Calculated properties

tetragonal InNi2Pt3 (No. 123)
functional: HSE06
remark: doubtful: the run may have ended in a false, metastable or unconverged electronic or spin state; without LO-TO splitting
highest phonon wavenumber at q = 0 (without LO–TO splitting): 242 cm⁻¹

Ruddlesden-Popper TiSr2O4, [110]–[001] shear strain: +2.4%
functional: PBEsol
remark: without LO-TO splitting
highest phonon wavenumber at q = 0 (without LO–TO splitting): 558 cm⁻¹
experiment: unstrained TiSr2O4 (I4/mmm): highest zone-centre phonon 578 cm⁻¹ (powder, Raman)

rhombohedral Al3In2N5 (No. 160), external pressure of 10 GPa
functional: r²SCAN
remark: without LO-TO splitting
highest phonon wavenumber at q = 0 (without LO–TO splitting): 898 cm⁻¹

rhombohedral In4CuP4Se (No. 160)
functional: r²SCAN
remark: without LO-TO splitting
highest phonon wavenumber at q = 0 (without LO–TO splitting): 328 cm⁻¹